Computed values

Task: estimate the SCAN result for TlGaPAs [R3m].
Answer: theoretical band gap 0.00 eV

Q: What does PET-OMat-S (machine-learned potential) give for a Ca_K center in K2TaNbO6 [Fm-3m] (1 in 8) (remark: doubtful: the cell's symmetry or starting geometry may have kept it from a lower structure)?
A: The substitutional energy is -2.08 eV.

Task: estimate the PET-OMat-S (machine-learned potential) result for a (110)-oriented Fe5Co2 surface [C2/m] (3.8 Å film).
Answer: E_surf 2.54 J/m^2

Q: What does DFT (PBEsol) give for a (100)-oriented Cs3BrI2 surface [Cmmm] (6.3 Å film)?
A: The EA is 1.46 eV.

Task: estimate the MACE-MPA-0 (machine-learned potential) result for a neutral Si vacancy (site 5 of 5) in Ge3Si5 [Cm] (32-atom cell, Ge-rich).
Answer: defect formation energy 2.41 eV

Q: What does DFT (PBEsol) give for L10 NiFe?
A: The volume per atom is 10.8 Å³ per atom.
In the lab, it shows a volume of 11.49 Å³/atom (diffraction).

Task: estimate the PBE+D3(BJ) result for Hf2ZrS6 [C2/m].
Answer: lattice parameter a 13.10 Å, cell length b 3.616 Å, lattice constant c 8.504 Å, crystallographic density Dx 5.445 g/cc, average distance from each atom to its closest neighbor 2.541 Å and lattice parameter β (conventional cell) 104.0 °

Q: What does DFT (r2SCAN) give for a neutral H_i center in CaN2 (calcium pernitride) [I4/mmm] (24-atom cell)?
A: The max. displacement of host atoms is 0.158 Å.

Q: What does DFT (PBE) give for a Bi_Te center in Cd2SeTe [P3m1] (1 in 9) (remark: doubtful)?
A: The cell spin magnetic moment is 0.005 μB and the largest on-site spin moment is 0.000 μB.

Q: What does rVV10 give for a two-dimensional (2D) nanosheet of Bi3SbSeTe5 [Cm] (2 layers)?
A: The energy of cleavage is 0.43 J/m^2.

Task: estimate the PET-OMat-S (machine-learned potential) result for a neutral V_La center in C15 Mg2La [Fd-3m] (24-atom cell, La-rich).
Answer: defect formation energy 1.56 eV

Task: estimate the DFT (PBEsol) result for a (110) film of LiAg2Cd (about 9 Å thick, with Zn for the outermost Cd).
Answer: average distance from each atom to its closest neighbor 2.728 Å, thickness d from the bottommost to the topmost atom 7.577 Å and nearest-neighbor distance between a substituted site and the rest of the film 2.684 Å

Q: What does TPSS give for a neutral H_i center in Bi3As5 [R3m] (32-atom cell, Bi-rich) (remark: doubtful: it includes the strain energy of another functional's geometry)?
A: The defect formation energy is 0.95 eV.

Q: What does revPBE give for the (100) surface of SiGeO4 [Cmmm] (12.3 Å film)?
A: The ionisation energy is 7.83 eV.

Q: What does PET-OMAD-S (machine-learned potential) give for the (11-20) surface of Sn3C2Ge [P3m1] (7.5 Å film)?
A: The E_surf is 0.93 J/m^2.

Q: What does MACE-MPA-0 (machine-learned potential) give for h-ZrRuP [P-62m]?
A: The enthalpy of formation is -1.12 eV/atom.